Simulation summary

When C6H10Cl4N4Pt (P-1) (at 1 GPa) is calculated with MS0, the theoretical energy gap is 2.67 eV.

We ran WC on YHfTaO6 (P-31c) and found that its theoretical energy gap is 4.13 eV.

We ran PBE0@PBE on ordered Sn0.2Ge0.8Te (Cm) (remark: doubtful) and found that its theoretical energy gap is 0.96 eV.

When orthorhombic Ba2In2O5 is calculated with HSE, the theoretical energy gap is 2.19 eV. Experiment gives it an optical gap of 2.94 eV (at an unstated temperature, by diffuse reflectance spectroscopy, on a polycrystal).

When α-Mg2C3 is calculated with HSEsol, the theoretical energy gap is 2.37 eV.

We ran r²SCAN on Li2PbGeS3Se (Cmc21) (Cm order with 39% unlike pairs) and found that its theoretical energy gap is 2.44 eV.

We ran r²SCAN on RbSiO (I4/mmm) and found that its theoretical energy gap is 0.00 eV.

When C10H18 (P21/c) is calculated with DD-r²SCANH, the theoretical energy gap is 9.56 eV.

We ran HSE on alpha-Y2Si2O7 (P-1) (+1% uniaxial strain along [001], other dimensions held) and found that its theoretical energy gap is 6.51 eV.

We ran GGA-PBEsol on Ag4Ru5 (I4/mmm) and found that its theoretical energy gap is 0.00 eV.

When C6H10S6 (C2) (at 6 GPa) is calculated with HSE06+D3(BJ), the theoretical energy gap is 2.42 eV.

We ran HSE on Ta4Co7Ag (R-3m) (-1% uniaxial strain along [1-100]) and found that its theoretical energy gap is 0.00 eV.